First-principles data

r2SCAN gives AlGa2N2As (P3m1) a density of states within about 0.2 eV of the Fermi energy of 0.121 states/eV per atom.

r2SCAN predicts that BiNb6Sb (Pm-3) ([001], [110] shear strain component = +4.5%) has an average nearest-neighbor distance of 2.705 Å, a shortest bond length from Nb to its first coordination sphere of 2.622 Å and a longest center-to-vertex distance in the Nb coordination polyhedron of 3.354 Å.

HSE06 predicts that ordered BaZr0.5Ti0.5O3 (Fm-3m) ((110) plane strained biaxially by -1.6%) has a calculated band gap of 3.88 eV. As measured, unstrained BaZr0.5Ti0.5O3 (alloy, Pm-3m) has a band gap of 3.3 eV (diffuse reflectance).

PBE gives ScLaSi2O7 (C2) (under 16 GPa pressure) a mean atomic volume of 11.6 Å3/atom.

SevenNet-0 (machine-learned potential) gives Bi2Pd3S2 (R-3m) ([0001], [1-100] shear strain component = +1.2%) an elastic strain energy of 0.134 meV per atom and a shear stress of 0.166 GPa.

HSE06 gives MnInO3 (P6_3/mmc) (remark: not the ground state) a maximum spin magnetic moment on a single atom of 3.326 Bohr magnetons. In the lab, MnInO3 (P63cm) shows an ordered moment of 3.25 μB (for Mn, at 1.5 K, by neutron diffraction, on a powder).

PBE gives FeMnTi2 (P4/mmm) ((001) plane strained biaxially by +1.5%) an a-axis length of 3.012 Å, a c of 5.898 Å, a density of 6.411 g/cc, an average nearest-neighbor distance of 2.590 Å, a shortest bond length from Fe to its first coordination sphere of 2.590 Å and a longest center-to-vertex distance in the Fe coordination polyhedron of 2.590 Å.

PW91 gives AlAgTe2 (P-3m1) ((0001)-plane biaxial strain: +3%, cell clamped out of plane) a mean magnitude of the group velocity on the Fermi surface of 3.950 10⁵ m/s, an elastic strain energy of 15.75 meV per atom and a direction-averaged in-plane stress σ_ip (positive for tension) of 3.135 GPa.

PBE gives a sheet of Bi2Se2Te an ionization potential of 5.94 eV.

PBE gives trigonal NbLiO3 a calculated band gap of 3.54 eV. Measurements on it find a band gap of 3.97 eV (optical absorption edge).

LDA gives ordered Al0.5Ga0.5P0.5As0.5 (Pm) a mean atomic volume of 21.1 Å3/atom.

LDA predicts that V3Ti3C4 (P3m1) has an enthalpy of formation of -0.57 eV atom⁻¹.

PBEsol gives Al4Ni3Co (P4/mmm) (under 3 GPa pressure) a relative volume change of -1.617 %.

MACE-MPA-0 (machine-learned potential) predicts that Ru4NbTi (F-43m) has a modulus of rigidity (Hill average) of 46.27 GPa, an aggregate Young's modulus Y (VRH) of 130.1 GPa, an elastic stiffness constant C11 of 268.2 GPa, an elastic stiffness constant C12 of 211.2 GPa, an elastic stiffness constant C44 of 63.96 GPa and a polycrystalline Poisson's ratio ν (Hill average) of 0.406.

non-SCC DFTB (tight binding) predicts that SiO2 (P6322) has a mean atomic volume of 14.7 Å3/atom. Experiment gives SiO2 (P3221) a volume of 12.56 Å³/atom (298 K, diffraction).

r2SCAN gives B-Ta2O5 (C2/c) (+4.5% shear strain between [001] and [010]) an average nearest-neighbor distance of 1.890 Å, a shortest bond length from Ta to its first coordination sphere of 1.833 Å and a longest center-to-vertex distance in the Ta coordination polyhedron of 2.245 Å.